{"compound": "Sc2InGaO6", "space_group": "#8", "system": "+2.4% biaxial strain in the (001) plane", "method": "mBJ", "electron effective mass m* [m_0]": 0.71}
{"compound": "triiron nitride", "space_group": "#182", "system": "-1% biaxial strain in the (11-20) plane", "method": "DFT-PBEsol", "DOS within ~0.2 eV of EF [states/eV per atom]": 0.871, "electron spin polarization in an energy window around EF [%]": -33.82, "maximum local spin moment [μ_B]": 1.953, "⟨σ∥⟩ (tension positive) [GPa]": -3.832, "experiment": "unstrained Fe3N (P6322): ordered moment 2 μB (powder, for Fe, SQUID magnetometry)"}
{"compound": "LaCuS2", "space_group": "#14", "system": "at 8 GPa", "method": "rVV10", "theoretical band gap [eV]": 1.15}
{"compound": "MoN", "space_group": "P63/mmc", "system": "-0.8% biaxial strain in the (0001) plane", "method": "DFT-PBEsol", "volume per atom [Å³/atom]": 9.7, "experiment": "unstrained MoN (P63mc): volume 10.01 Å³/atom (diffraction)"}
{"compound": "HfWN2", "space_group": "#174", "system": "+0.8% biaxial strain in the (0001) plane", "method": "DFT-PBE", "lattice strain Δd/d0 of the (0001) planes [%]": -0.393}
{"compound": "trigonal Se", "space_group": "P3221", "method": "WC", "remark": "doubtful: it includes the strain energy of another functional's geometry", "E − E(P3121) [meV per atom]": 0.01}
{"compound": "MoZrTi2Si4", "space_group": "#47", "system": "on the lattice of HfZrTi2Si4", "method": "DFT-PBEsol", "⟨dNN⟩ [Å]": 2.641, "Mo-site bond length averaged over the 12 nearest neighbours [Å]": 2.858}
{"compound": "hexagonal tungsten carbide", "space_group": "#187", "method": "DFT-r2SCAN", "volume per atom [Å³/atom]": 10.4, "experiment": "volume 10.38 Å³/atom (300 K, diffraction)"}
{"compound": "AuBi3", "space_group": "#225", "method": "DFT-r2SCAN", "remark": "doubtful", "DOS within ~0.2 eV of EF [states/eV per atom]": 0.659, "Fermi-surface average of vF [10⁵ m/s]": 7.482}
{"compound": "yttrium orthoaluminate", "space_group": "#167", "method": "GW (G0W0@PBE)", "theoretical band gap [eV]": 7.15}
{"compound": "tausonite (strontium titanate)", "system": "-0.5% biaxial strain in the (001) plane", "method": "rigid-ion Morse (force field)", "energy relative to the unstrained structure [meV per atom]": 0.492, "⟨σ∥⟩ (tension positive) [GPa]": -1.316}
{"compound": "WNi", "space_group": "P4/mmm", "system": "-1.6% biaxial strain in the (001) plane", "method": "DFT (LDA)", "min. optical phonon freq. at Γ (imag. as negative) [cm-1]": 185.3}